Computed values

Formula	Symmetry	Case	Method	Remark	Result	lab value
Lu-Zn-Ni compound Lu₂ZnNi₂	Immm, no. 71	uniaxially strained by -1.5% along [100]	PET-OMat-S (machine-learned potential)	-	average volume per atom 17.4 Å^3/atom	-
RbBe4As3	P4/mmm	-	PBE0-1/3	-	calculated E_g 2.12 eV	-
Cs₂N₃Cl	P4/mbm, no. 127	-	r²SCAN	-	density 3.621 g cm⁻³; average nearest-neighbour interatomic distance 2.277 angstrom; a 6.209 angstrom; c-axis lattice parameter 8.168 angstrom; average Cl-site bond length (18 nearest neighbors) 4.004 angstrom	-
Zn₆MgSe₅Te₂	R3m, no. 160	+1.6% (0001) biaxial strain	PET-OMAD-S (machine-learned potential)	-	average volume per atom 25.0 Å^3/atom	-
6R-tantalum diselenide	R3m, no. 160	-1% (0001) biaxial strain	BEEF-vdW	-	mean density of states in a window of roughly ±0.2 eV centred on E_F 0.628 states/eV per atom	-
Co-Cu compound CoCu	P4/nmm, no. 129	external pressure of 10 GPa	SCAN+rVV10	-	magnetic moment per atom 0.86 μ_B/atom	-
silver silicide (Ag₅Si)	Amm2, no. 38	uniaxially strained by +3% along [100]	r²SCAN	-	a 4.825 angstrom; unit cell dimension b 2.848 angstrom; c-axis lattice parameter 14.91 angstrom; density 9.195 g cm⁻³; average nearest-neighbour interatomic distance 2.831 angstrom; minimum first-shell distance around Si 2.819 angstrom	-
MoLiK₂O₃F₃	R3, no. 146	-	HSE06+BSE	-	binding energy of the first direct exciton 3.739 eV; lowest dipole-allowed exciton energy 3.514 eV	-
Ti4Mn2Ir4NiPtAl4	I-42m	-	r²SCAN	-	formation energy from the elements -0.88 eV per atom	-
vanadium nickel sulfide (VNi₂S₆)	C2/m, no. 12	-	rVV10	without LO-TO splitting	top zone-centre optical mode 333 cm^-1	-
tetragonal zinc orthotitanate	-	+1.5% (001) biaxial strain	PBEsol	doubtful	hole effective mass (harmonic mean over directions) 2.513 m_0	-
Sr2GeTe4	P21/m	-	PBEsol	-	average volume per atom 33.7 Å^3/atom	-
AuAg4	I4/mmm	-	PBEsol	-	average volume per atom 16.7 Å^3/atom	-
lithium strontium ruthenium oxide (LiSr₂RuO₆)	I4/m, no. 87	-	SevenNet-0 (machine-learned potential)	-	C44 30.20 GPa; VRH Poisson's ratio 0.350; longitudinal sound speed in the polycrystalline material 5.193 km/s; transverse sound velocity v_t of the polycrystalline aggregate 2.493 km/s; θ_D from the mean sound velocity 361.9 K	-
Ti₄S₃SeTe₄	P3m1, no. 156	keeping the Mo₄S₃SeTe₄ lattice	r2SCAN+rVV10	-	degree of spin polarisation around E_F 18.90 %; highest spin moment of any atom 0.673 μ_B	-
Ta3Y2S6	R32	-	PET-MAD-S 1.6 (machine-learned potential)	without LO-TO splitting	top zone-centre optical mode 362 cm^-1	-
Hf-Ta-W compound HfTa₄W₅	P4/mmm, no. 123	shear strain of +1.2% between the [100] and [001] directions	WC	-	calculated E_g 0.00 eV	-
Zr-Ta-V compound ZrTaV₆	Amm2, no. 38	keeping the ZrTaNb₆ lattice	r2SCAN+SOC	-	calculated E_g 0.00 eV	-
AgYSSe	P2₁, no. 4	external pressure of 8 GPa	r²SCAN	-	conduction-band effective mass 0.57 m_0	-
Cu3As	Pm-3m	-	LDA	-	average volume per atom 22.5 Å^3/atom	Cu3As (P-3c1): volume = 13.48 Å³/atom (diffraction)
Hg₅Zn₃Se₄Te₄	P3m1, no. 156	Cm chemical order, 50% hetero-pairs	PBEsol	-	formation energy from the elements -0.27 eV per atom	-
Ti3PtS8	R-3m	-	AK13	-	calculated E_g 0.64 eV	-
C₄H₄N₈	P2₁/c, no. 14	external pressure of 2 GPa	r2SCAN+D3(BJ)	-	a 7.291 angstrom; unit cell dimension b 5.088 angstrom; c-axis lattice parameter 8.960 angstrom; density 1.859 g cm⁻³; average nearest-neighbour interatomic distance 1.185 angstrom; minimum first-shell distance around N 1.247 angstrom	C4H4N8 (P21/c): a = 7.488, b = 5.266 Å (single crystal, 93 K, single-crystal X-ray diffraction, on the paper's own axes)
Pd2Cu2Sn	C2/m	+3% biaxial strain in the (001) plane	r²SCAN	-	a 8.428 angstrom; unit cell dimension b 4.149 angstrom; c-axis lattice parameter 5.943 angstrom; density 10.17 g cm⁻³; average nearest-neighbour interatomic distance 2.603 angstrom; largest Pd–ligand distance in the first coordination shell 2.899 angstrom	-
Sr₉Te₂SeC₉	P6̄2m, no. 189	keeping the Ca₉Te₂SeC₉ lattice	r²SCAN	-	average nearest-neighbour interatomic distance 2.142 angstrom; Sr-site bond distance averaged over the first neighbor shell 2.835 angstrom	-
vanadium iron germanide (VFe₂Ge)	I4/mmm, no. 139	-	PBEsol	-	magnetic moment per atom 0.21 μ_B/atom	-
manganese germanide (Mn₈Ge)	I4/mmm, no. 139	-	WC	-	mean density of states in a window of roughly ±0.2 eV centred on E_F 1.192 states/eV per atom	-
GaSeF	P6₃mc, no. 186	-	HSE06	-	calculated E_g 1.37 eV	-
Zn₆SSeTe₄	Cm, no. 8	-	PBEsol	-	formation energy from the elements -0.37 eV per atom	-
HgZnCuBSe₄	I4̄, no. 82	uniaxially strained by +0.5% along [100]	HSE06	-	calculated E_g 1.30 eV	-
YSe (yttrium monoselenide)	P6₃mc, no. 186	-	BLYP	doubtful: it relaxed to a cell whose proportions differ from the given one's by over 8%	B_0 42 GPa	YSe (Fm-3m): bulk modulus = 82 GPa (powder, high-pressure energy-dispersive XRD)
Ag2MnSO6	R3	-	PBE0-1/3	-	strong-absorption edge at α = 10 × 10⁴ cm⁻¹ 4.995 eV; 589 nm reflectivity 13.04 %; n(589 nm) 2.131; imaginary refractive index (589 nm) 0.000; n(193 nm) 2.152; imaginary refractive index (193 nm) 1.006	-